Computed values

formula & symmetry & case & theory & remark & result & measured \\
\hline
Na2MgGeO4 & Pc & - & r2SCAN & - & calculated smallest direct gap 4.14 eV & - \\
orthorhombic CuCeGe$_{2}$(110) & Cmcm, orthorhombic & - & r2SCAN & - & E$_{vac}$ − E$_{F}$ 3.04 eV & - \\
orthorhombic Hf$_{6}$GaN$_{4}$ & Cmcm, orthorhombic & - & r2SCAN & - & surface energy of the most stable facet and termination in the N-rich limit 1.82 J/m²; work function of the most stable termination of the lowest-energy surface in the N-rich limit 3.93 eV & - \\
YP5 & P21/m & - & DD-r²SCANH with spin-orbit coupling & - & energy by which the lowest direct gap exceeds the band gap with the DD-r2SCANH functional 0.66 eV & - \\
monoclinic PdMnTe$_{4}$ & C2/m, monoclinic & - & r2SCAN & the magnetic order is undecided & maximum atomic magnetic moment μ$_{max}$ 3.71 μ_B; μ_0M_s 0.00 T; absolute spin polarisation at the Fermi level 0.00 %; E(lowest non-FM order) − E(FM) -2 meV per magnetic atom & - \\
ZrTi3 & P63/mmc & (11-22) surface & PBEsol & - & surface energy γ 2.14 J/m² & - \\
tetragonal Be$_{2}$GeSiAs$_{4}$ & I-4, tetragonal & antimony at the beryllium position & a hydrogen-like model (on r²SCAN's band mass) & a hydrogen-like estimate & donor level below the CBM (HSE06) 0.03 eV & - \\
tetragonal SnBeCu$_{2}$Te$_{4}$ & I-4, tetragonal & - & r²SCAN+rVV10 & - & minimum swap energy ΔE$_{swap}$ over pairs of unlike atoms 0.28 eV & - \\
orthorhombic Sn$_{8}$CrCd$_{7}$Cu$_{16}$Te$_{16}$S$_{16}$ & Fmm2, orthorhombic & - & r²SCAN+rVV10 & - & bulk modulus K 61 GPa & - \\
VNiAl & P4mm & - & r2SCAN & the magnetic order is undecided & maximum atomic magnetic moment μ$_{max}$ 1.42 μ_B; μ_0M_s 0.22 T; absolute spin polarisation at the Fermi level 8 %; E(lowest non-FM order) − E(FM) 1 meV per magnetic atom & - \\
monoclinic lithium lead triiodide(001) & P2$_{1}$/m, monoclinic & - & r²SCAN+rVV10 & - & IP 6.59 eV & - \\
orthorhombic ordered CdTe$_{0.75}$Se$_{0.25}$ & Pmm2, orthorhombic & - & r²SCANh & - & calculated E$_{gap}$ 1.48 eV & - \\
Bi7AlV24O72 & C2, No. 5 & - & r2SCAN & - & volumetric mass density 4.18 g/cc; energy above the lowest-energy combination of other phases 51 meV atom⁻¹; cohesive energy E$_{c}$ 5.54 eV/atom & - \\
hexagonal LaHCl$_{2}$ & P6$_{3}$/mmc, hexagonal & - & HSE06 & - & calculated E$_{gap}$ 5.69 eV & - \\
orthorhombic Al$_{4}$BaO$_{7}$ & Pnma, orthorhombic & silver interstitial & r²SCAN, against HSE06's band edges & - & donor ionization energy ΔE$_{D}$ from the conduction band edge 1.08 eV; deepest defect energy level (above the VBM or below the CBM, whichever is closer) 1.29 eV; acceptor level position above E$_{v}$ 4.95 eV & - \\
NbFeSi2 & Pbam & dilute Sn solute & r2SCAN & - & enthalpy of solution of Sn 1.34 eV; enthalpy of solution of Sn at saturation 1.34 eV; volume change per Sn solute atom 9.7 Å³ & - \\
triclinic silver manganese phosphate & P-1, triclinic & - & r²SCAN+U & - & cell volume per atom 12.3 Å³/atom & - \\
Gd7Ni8AlO16 & P-1 & - & r2SCAN & - & formation energy from the elements -2.30 eV/atom & - \\
trigonal Cu$_{18}$Sr$_{17}$LiP$_{18}$ & P3m1, trigonal & - & HSE06 & - & calculated E$_{gap}$ 0.00 eV & - \\
monoclinic SnIn$_{4}$O$_{8}$ & C2/m, monoclinic & - & DD-RSH-CAM with spin-orbit coupling & - & calculated DD-RSH-CAM minimum direct gap minus fundamental gap 0.06 eV & - \\
tetragonal Fe$_{3}$Zr & P-4m2, tetragonal & - & r2SCAN & - & calculated E$_{gap}$ 0.00 eV & - \\
CuV(PO4)2 & P-1 & (01-1) surface & r²SCAN+U+rVV10 & - & surface energy γ 0.98 J/m² & - \\
monoclinic Cu$_{2}$Sr$_{4}$O$_{7}$ & C2/m, monoclinic & - & r2SCAN & - & cell volume per atom 16.2 Å³/atom & - \\
orthorhombic Mn$_{3}$Co$_{2}$O$_{8}$(010) & Pmn2$_{1}$, orthorhombic & - & r2SCAN & - & surface energy γ 1.05 J/m² & - \\
UH2I2 & P-3m1 & - & r²SCAN+rVV10 & - & maximum atomic magnetic moment μ$_{max}$ 1.67 μ_B; μ_0M_s 0.00 T & - \\
A15 PtNb$_{3}$ & Pm-3n, cubic & - & r2SCAN & - & modulus of elasticity in shear 87 GPa; Young's modulus (Y) 231 GPa & - \\
Ba16WTe7O40 & P-1 & - & r²SCANh & - & formation energy from the elements -2.33 eV/atom & - \\
triclinic Nb$_{18}$Ti$_{5}$CuO$_{36}$ & P1, triclinic & - & r²SCAN+U & the magnetic order is undecided & total magnetic moment per atom 0.02 μB/atom & - \\
cadmium selenochromite spinel & - & - & r²SCAN+U & - & bulk modulus K 71 GPa & bulk modulus 81 GPa (powder, 300 K, synchrotron XRD in helium) \\
orthorhombic WNbSi(112) & Pnma, orthorhombic & - & r2SCAN & - & surface energy γ 2.38 J/m² & - \\
La6Au2N & P21/c & - & HSE06 & - & calculated E$_{gap}$ 0.00 eV & - \\
orthorhombic zinc gallium oxide & Imma, orthorhombic & - & HSE06 & - & calculated E$_{gap}$ 3.38 eV & - \\